formula; space group; case; theory; volume [Å³ per atom]; measured
cubic boron nitride; -; +3% strain applied along the [111] axis; CHGNet 0.3.0 (machine-learned potential); 6.0; unstrained BN (F-43m): volume = 5.91 Å³/atom (diffraction)
CuFeOTe; P4/nmm; +2.4% biaxial strain in the (001) plane; rev-vdW-DF2; 18.6; -
Be4CdS5; I-4m2; -; GGA-PBEsol; 16.0; -
trigonal ordered CdS0.5Se0.5; P3m1; -; MACE-MPA-0 (machine-learned potential); 28.2; -
cubic MgOsYLu; F-43m; -0.8% strain applied along the [110] axis; PET-OMat-S (machine-learned potential); 21.5; -
hexagonal MgLi7; P-6m2; -; r²SCAN; 20.7; -
ScGa2AlO6; Cm; +0.75% biaxial strain in the (100) plane; MACE-MPA-0 (machine-learned potential); 10.8; -
WMo2N3; P-6m2; -; r²SCAN; 10.0; -
trigonal Ge2SbInTe5; P3m1; -1.2% biaxial strain parallel to (0001); r²SCAN+rVV10; 29.3; -
cubic SrTiO3; Pm-3m; at 6 GPa; MACE-MPA-0+D3(BJ) (machine-learned potential); 11.7; SrTiO3 (Pm-3m) at ambient pressure: volume = 11.91 Å³/atom (diffraction)
orthorhombic GaScO3; Pnma; -; GGA-PBE; 10.4; -
tetragonal germanium(IV) oxide (GeO2); I41/amd; -; PET-OMAD-S+D3(BJ) (machine-learned potential); 10.4; GeO2 (P42/mnm): volume = 9.21 Å³/atom (diffraction)
ScCN; C2/m; -; GGA-PBEsol; 11.3; -
orthorhombic PbGeO4; Cmmm; -; GGA-PBE; 12.4; -
trigonal Al3NP2; P3m1; +3% biaxial strain parallel to (0001); SevenNet-l3i5+D3(BJ) (machine-learned potential); 17.0; -
KLiTa2O6; R3m; -; GGA-PBE; 12.9; -